{"formula": "Ti2Pd8Zn", "sg": "C2/m, no. 12", "xc": "r²SCAN", "V/N [Å³ per atom]": 14.9}
{"formula": "Tl2Sc2SnS6", "sg": "C2/m, no. 12", "xc": "r2SCAN+rVV10", "V/N [Å³ per atom]": 24.8}
{"formula": "Sc2Pt2Zn", "sg": "P4/mbm", "xc": "r²SCAN", "V/N [Å³ per atom]": 18.2}
{"formula": "ordered PaTe0.5S0.5", "sg": "R-3m, no. 166", "xc": "r²SCAN", "V/N [Å³ per atom]": 24.8}
{"formula": "MgHF3", "sg": "P2_1/m, no. 11", "xc": "r2SCAN+rVV10", "V/N [Å³ per atom]": 10.1}
{"formula": "Mn2Pd9Al", "sg": "P4/mmm, no. 123", "xc": "r²SCAN", "V/N [Å³ per atom]": 14.7}
{"formula": "La3PtSi3", "sg": "C2/m, no. 12", "xc": "r²SCAN", "V/N [Å³ per atom]": 24.4}
{"formula": "CrMnCo2", "sg": "P4/mmm, no. 123", "xc": "r²SCAN", "V/N [Å³ per atom]": 11.9}
{"formula": "K2TlNpCl6", "sg": "P2_1/c, no. 14", "xc": "r2SCAN+rVV10", "V/N [Å³ per atom]": 31.4}
{"formula": "Be3(PO4)2·2H2O", "sg": "C2/c, no. 15", "xc": "r²SCAN", "V/N [Å³ per atom]": 9.1, "measured": "volume 9.15 Å³/atom (diffraction)"}
{"formula": "(NH4)2SO4", "sg": "Pnma", "xc": "r2SCAN+rVV10", "V/N [Å³ per atom]": 8.1, "measured": "volume 8.18 Å³/atom (diffraction)"}
{"formula": "Ba2Ag7Ga2", "sg": "C2/m, no. 12", "xc": "r²SCAN", "V/N [Å³ per atom]": 23.4}